Compound & Symmetry & Method & Result & lab value \\
\hline
CdP₄ & No. 14 & DFT (r2SCAN) & electronic permittivity 11.3; ionic permittivity 10.8; refractive index 3.36; birefringence 0.292; reflectance below the gap 0.293; electronic polarisability 19.1 Å³ per formula unit & - \\
In₂Te₃ & No. 9 & r2SCAN and r2SCAN+rVV10 & electronic permittivity 8.87; ionic permittivity 4.14; refractive index 2.98; birefringence 0.096; reflectance below the gap 0.247; electronic polarisability 31.2 Å³ per formula unit & - \\
VO2 & P1 & r2SCAN+U and HSE06 & electronic permittivity 7.02; ionic permittivity 26.9; refractive index 2.65; birefringence 0.119; reflectance below the gap 0.204; electronic polarisability 4.85 Å³ per formula unit & VO2 (P21/c): electronic permittivity = 9.7, refractive index = 2.51 (at 630 nm) \\
AgCuLa₂O₂Te₂ & No. 115 & hybrid DFT (HSE06) & electronic permittivity 7.10; refractive index 2.66; birefringence 0.121; reflectance below the gap 0.206; electronic polarisability 27.5 Å³ per formula unit & - \\
olivine-type Mg₂Se₄Sn & - & hybrid DFT (HSE06) & electronic permittivity 6.05; refractive index 2.46; birefringence 0.219; reflectance below the gap 0.178; electronic polarisability 26.2 Å³ per formula unit & - \\
columbite-type MgO₆V₂ & - & DFT (r2SCAN) & electronic permittivity 5.60; ionic permittivity 16.7; refractive index 2.37; birefringence 0.246; reflectance below the gap 0.165; electronic polarisability 13.1 Å³ per formula unit & - \\
CuS₂Sc & No. 10 & DFT (r2SCAN) & electronic permittivity 9.29; ionic permittivity 9.15; refractive index 3.05; birefringence 0.081; reflectance below the gap 0.256; electronic polarisability 12.7 Å³ per formula unit & - \\
AgF₆Ni₂ & No. 136 & hybrid DFT (HSE06) & electronic permittivity 2.94; refractive index 1.71; birefringence 0.007; reflectance below the gap 0.069; electronic polarisability 10.3 Å³ per formula unit & - \\
Ca₂P₂Se₆ & No. 14 & DFT (r2SCAN) & electronic permittivity 6.13; ionic permittivity 5.13; refractive index 2.48; birefringence 0.059; reflectance below the gap 0.180; electronic polarisability 38.1 Å³ per formula unit & - \\
S₄Sc₂Sr & No. 62 & hybrid DFT (HSE06) & electronic permittivity 5.99; refractive index 2.45; birefringence 0.098; reflectance below the gap 0.176; electronic polarisability 22.7 Å³ per formula unit & - \\
Na₂O₄SiZn & No. 33 & DFT (r2SCAN) & electronic permittivity 2.63; ionic permittivity 4.84; refractive index 1.62; birefringence 0.017; reflectance below the gap 0.056; electronic polarisability 8.42 Å³ per formula unit & - \\
Al₃GaN₄ & No. 215 & DFT (r2SCAN) & electronic permittivity 4.53; ionic permittivity 3.89; refractive index 2.13; birefringence 0.000; reflectance below the gap 0.130; electronic polarisability 11.0 Å³ per formula unit & - \\
Ge₂O₆V & No. 15 & r2SCAN+U and HSE06 & electronic permittivity 3.76; ionic permittivity 11.2; refractive index 1.94; birefringence 0.089; reflectance below the gap 0.102; electronic polarisability 13.0 Å³ per formula unit & - \\
Ba3InSe4Br & I4/mcm & hybrid DFT (HSE06) & electronic permittivity 5.23; refractive index 2.29; birefringence 0.082; reflectance below the gap 0.153; electronic polarisability 39.3 Å³ per formula unit & - \\
BiFeO3 & R3m & PBEsol+U & electronic permittivity 7.54; ionic permittivity 25.2; refractive index 2.75; birefringence 0.159; reflectance below the gap 0.217; electronic polarisability 10.5 Å³ per formula unit & BiFeO3 (R3c): refractive index = 3.22 (at 600 nm, 298 K, polycrystalline film, spectroscopic ellipsometry); BiFeO3 (R3c): size of the birefringence = 0.34 (at 550 nm, optically negative, 297 K, retardation measured on an oblique cut) \\
rutile NiF2 & P42/mnm & PBEsol+U & electronic permittivity 2.65; ionic permittivity 2.59; refractive index 1.63; birefringence 0.037; reflectance below the gap 0.057; electronic polarisability 2.85 Å³ per formula unit & refractive index = 1.56 \\